At the r²SCAN+rVV10 level, C12H14N4O6 in P-1 shows a volume of 9.1 Å³/atom.
At the r²SCAN+rVV10 level, Ca6Sb3O2 in I4/mmm shows a volume of 24.9 Å³/atom.
According to r²SCAN, Ba4Rh3C5 in C2/m has a volume of 21.3 Å³/atom.
At the r²SCAN level, La4Ga2Sn5 in P2/m shows a volume of 28.6 Å³/atom.
At the r²SCAN level, LaCuAl2 in Cmcm shows a volume of 21.0 Å³/atom.
At the r²SCAN level, LaRu2Ga3 in Cmcm shows a volume of 18.3 Å³/atom.
Experimentally, Eu2O3 (Ia-3) has a volume of 16.05 Å³/atom (diffraction). At the r²SCAN level, A-type Eu2O3 in P-3m1 shows a volume of 14.3 Å³/atom.
According to r²SCAN, Ba6YCu3O11 in Cm has a volume of 16.9 Å³/atom.
According to r²SCAN, YB12H12 in C2/c has a volume of 10.3 Å³/atom.
At the r²SCAN level, Ti6GaC3 in P21/m shows a volume of 13.1 Å³/atom.
According to r²SCAN+rVV10, La2YTe4 in I-42d has a volume of 31.0 Å³/atom.
According to r²SCAN, Ca2Ni3RuSi4 in P-4m2 has a volume of 15.3 Å³/atom.
According to r²SCAN, ordered LaMnGe0.5Si0.5 in P4mm has a volume of 22.5 Å³/atom.
According to r²SCAN, Li2IrSi3 in P63/mmc has a volume of 14.1 Å³/atom.
At the r²SCAN+U+rVV10 level, KSrCoCl5 in C2/c shows a volume of 30.3 Å³/atom.
According to r²SCAN+rVV10, C13H13Cl2CuN3OS in P-1 has a volume of 10.4 Å³/atom.